[r2SCAN, for the best-conducting or the mean polarisation] Mg2CuAl3 (space group R-3m, no. 166): energy of the lowest plasmon for the best-conducting or the mean polarisation = 14.59 eV
[r2SCAN meta-GGA] YBeAl3 (space group I4mm, no. 107): resistivity at 300 K = 24.6 μΩ cm
[r2SCAN+rVV10] Cd2PCl (space group I-42d): density = 4.43 g/cm³, energy above competing phases = 61 meV/atom, cohesive energy = 2.45 eV/atom
[anisotropic Eliashberg theory in PBEsol] Mo2PH (space group P63/mmc): superconducting temperature by anisotropic Eliashberg theory = 0.0 K
[r2SCAN+rVV10] YInS2 (space group R-3m): density = 4.39 g/cm³, energy above competing phases = 65 meV/atom, cohesive energy = 4.91 eV/atom
[DFT (PBE)] LaCoIn5 (space group P4/mmm, no. 123): volume = 24.0 Å³ per atom
[DFT (PBE)] TiMoRe2 (space group Fm-3m, no. 225), wavelength: 633, thickness: 10: chroma C* = 0.00, share of sunlight that a flat surface absorbs = 35 %, transmittance of daylight through a film 10 nm thick = 14 %, width of the hyperbolic range of photon energy = 0.00 eV, contrast of the reflectance between polarisations at 633 nm = 0 points, mean absorption of a small sphere in water from 400 to 700 nm = 8.6 μm² per μm³
[r2SCAN+rVV10] InSnCl3 (space group Cmcm, no. 63): density = 3.91 g/cm³, energy above competing phases = 75 meV/atom, cohesive energy = 3.10 eV/atom
[DD-r2SCANH with spin-orbit coupling] monoclinic NaSbS2: excess of the least direct gap over the band gap by DD-r2SCANH = 0.00 eV
[r2SCAN meta-GGA] CsAlMo2O8 (space group P-4, no. 81): formation energy = -2.33 eV per atom
[r2SCAN meta-GGA] LiH (space group Fm-3m): density = 0.82 g/cm³, energy above competing phases = -126 meV/atom, cohesive energy = 2.42 eV/atom [experiment: density = 0.77 g/cm³ (rock salt, X-ray density), cohesive energy = 112.1 kcal/mol]
[r2SCAN+rVV10] K3Cu4S4 (space group P2/m, no. 10): density = 3.59 g/cm³, energy above competing phases = 17 meV/atom, cohesive energy = 3.67 eV/atom, states at Fermi level = 0.21 per eV per atom
[r2SCAN+rVV10] Li3PS4 (space group I-43m, no. 217): volume = 17.5 Å³ per atom
[phonons alone in PBEsol, at 300 K] RhBe2 (space group I4/mmm, no. 139): mean free path of electrons at 300 K = 13.2 nm
[r2SCAN meta-GGA] fluorite-type RhH2: density = 8.60 g/cm³, energy above competing phases = 23 meV/atom, cohesive energy = 3.36 eV/atom, states at Fermi level = 0.24 per eV per atom
[r2SCAN meta-GGA] tetragonal BiOBr: static dielectric constant = 52.4
[r2SCAN meta-GGA] AlBO3 (space group Imm2, no. 44): net magnetic moment = 0.00 μB per atom
[DFT (PBEsol)] Zr6PdSb2 (space group P-62m): phonon-limited resistivity at 300 K along the best direction = 21.64 μΩ cm, ratio of the highest to the lowest resistivity by direction = 5.11, phonon-limited resistivity at 77 K by Ziman's formula = 7.77 μΩ cm, rise of the phonon-limited resistivity with temperature at 300 K = 0.36 % per K, Drude lifetime of the electrons at 300 K = 10.2 fs, plasma energy in PBEsol = 3.21 eV
[DFT (PBEsol)] LiPdPtBe (space group F-43m, no. 216): formation energy = -0.62 eV per atom
[r2SCAN+rVV10] Sn2OBr2 (space group C2/m, no. 12): formation energy = -1.03 eV per atom
[HSE06 hybrid DFT] rock-salt LuBi: calculated band gap = 0.00 eV [experiment: band gap = 0 eV (metallic, no gap)]
[r2SCAN meta-GGA] YHSe (space group P6_3/mmc, no. 194): net magnetic moment = 0.00 μB per atom
[r2SCAN meta-GGA] Li3LuAs2 (space group P-3m1, no. 164): formation energy = -1.11 eV per atom
[r2SCAN+rVV10] K2Pb2O3 (space group I2_13, no. 199): density = 6.17 g/cm³, energy above competing phases = -56 meV/atom, cohesive energy = 3.82 eV/atom [experiment: density = 5.98 g/cm³ (cubic)]
[r2SCAN meta-GGA] ScTc (space group Pm-3m): density = 7.02 g/cm³, energy above competing phases = 244 meV/atom, states at Fermi level = 1.30 per eV per atom
[HSE06 hybrid DFT] Sr2CaSi3P6 (space group I-42d, no. 122): calculated band gap = 1.94 eV
[DFT (PBEsol)] CaMgCu2Ge2 (space group P4/nmm, no. 129): volume = 17.8 Å³ per atom
[r2SCAN with independent particles and HSE06's gap, at 589 nm] CuWO2(AsO4) (space group Pnma): birefringence at 589 nm, if that lies below the direct gap = 0.468, refractive index at 589 nm, if that lies below the direct gap = 2.25
[r2SCAN meta-GGA] Ag3BiO3 (space group I41): density-of-states mass of the electrons = 2.45 mₑ, electron mass in the lightest direction = 1.00 mₑ, electron mass in the heaviest direction = 2.29 mₑ, electrons' distance to the next band at their edge = 0.26 eV, density-of-states mass of the holes = 7.26 mₑ, hole mass in the lightest direction = 2.10 mₑ
[r2SCAN meta-GGA] AlSn4Ta3O13 (space group P1, no. 1): calculated band gap = 1.40 eV
[r2SCAN+rVV10, from the Fermi surface] Ba2AcAu3Si3 (space group Amm2, no. 38): mean plasma frequency = 3.18 eV
[HSE06 hybrid DFT] Tl2WO4 (space group F-43m, no. 216): calculated band gap = 3.38 eV